1. K2NiF4-type Ca2SiO4 (space group I4/mmm), +1% biaxial strain in the (110) plane: MACE-MPA-0 (machine-learned potential) atomic volume 11.1 A^3/atom; vs measured: unstrained Ca2SiO4 (P21/c): volume = 12.37 Å³/atom (diffraction)
2. Mg2YVO6 (space group Cc): DFT-PBE atomic volume 12.7 A^3/atom
3. AlGaN2 (space group C2/m): HSE06@PBE computed bandgap 2.63 eV
4. ZrPtS2Se2, nanosheet, lattice parameters set to ZrSnS2Se2 values: DFT-HSE06 (remark: doubtful) IP 6.38 eV
5. Pb2TiSnO6 (space group I4mm), (001)-plane biaxial strain: -0.8%: MACE-MPA-0 (machine-learned potential) (remark: doubtful: it relaxed to a cell whose proportions differ from the given one's by over 8%) ΔE vs. the undeformed cell -2.329 meV atom⁻¹, half-trace of the in-plane stress tensor (compression negative) 4.844 GPa
6. FeB-type YNi (space group Pnma), at 10 GPa: DFT-PBEsol unit cell dimension a 6.620 Å, b 4.089 Å, lattice parameter c 5.162 Å, ρ_calc 7.015 g/cm³, average nearest-neighbor distance ⟨d_NN⟩ 2.623 Å, shortest bond length from Y to its first coordination sphere 2.738 Å; vs measured: YNi (Pnma): a = 7.12 Å (single crystal, single-crystal rotation and Weissenberg X-ray photographs, on the paper's own axes)
7. LiInO2 (space group P-6m2), at 4 GPa, started as P-6m2: MACE-MPA-0 (machine-learned potential) atomic volume 12.4 A^3/atom
8. In2NAs (space group P3m1), -0.5% biaxial strain in the (0001) plane: PBE+D3 atomic volume 21.9 A^3/atom